DFT results

CoPd3 in P4/mmm, at 4 GPa | r²SCAN | DOS near EF (about ±0.2 eV): 0.800 states/eV per atom | Fermi-surface average of vF: 3.772 10⁵ m/s | spin polarisation of the electronic states near the Fermi level: -60.80 % | largest on-site spin moment: 2.275 μB; vs measured: CoPd3 (alloy, Fm-3m) at ambient pressure: ordered moment = 2 μB (for Co, neutron diffuse scattering)
CuSc2PbO6 in P-6m2 | LDA | DOS near EF (about ±0.2 eV): 0.340 states/eV per atom | spin polarisation of the electronic states near the Fermi level: 11.28 % | largest on-site spin moment: 0.066 μB
cubic ordered Mo0.25W0.75 in Fm-3m | PBE | DOS near EF (about ±0.2 eV): 0.501 states/eV per atom | Fermi-surface average of vF: 5.308 10⁵ m/s
ZrNi3 in Pm-3m, on the lattice of TiNi3 | AM05 (remark: doubtful: the average over energy may be far from the value at the Fermi level itself, and can even change the other way) | DOS near EF (about ±0.2 eV): 0.612 states/eV per atom | Fermi-surface average of vF: 1.645 10⁵ m/s
α-NiS in P63/mmc, in the unit cell of NiAs | r2SCAN+rVV10 | DOS near EF (about ±0.2 eV): 0.803 states/eV per atom | Fermi-surface average of vF: 3.515 10⁵ m/s | spin polarisation of the electronic states near the Fermi level: -14.72 % | largest on-site spin moment: 0.630 μB; vs measured: unstrained NiS (P63/mmc): ordered moment = 1.66 μB (for Ni, 4.2 K, neutron powder diffraction)
Ta2Te5 in I4/mmm | PBE | DOS near EF (about ±0.2 eV): 0.664 states/eV per atom
fcc K | LDA | DOS near EF (about ±0.2 eV): 0.724 states/eV per atom | Fermi-surface average of vF: 8.077 10⁵ m/s | ΔE vs. BCC: 0.83 meV per atom
cubic Pd in Fm-3m | PBE | DOS near EF (about ±0.2 eV): 2.248 states/eV per atom | Fermi-surface average of vF: 2.746 10⁵ m/s | Hill-averaged shear modulus GH: 42.11 GPa | isotropic Young's modulus in the Voigt–Reuss–Hill (VRH) scheme: 116.6 GPa | elastic stiffness c11: 200.4 GPa | elastic stiffness c12: 152.9 GPa; vs measured: shear modulus = 44.1 GPa (polycrystal, 293 K), Young's modulus = 121 GPa, C11 = 227.1 GPa (single crystal, 300 K), C12 = 173 GPa (single crystal, 298 K)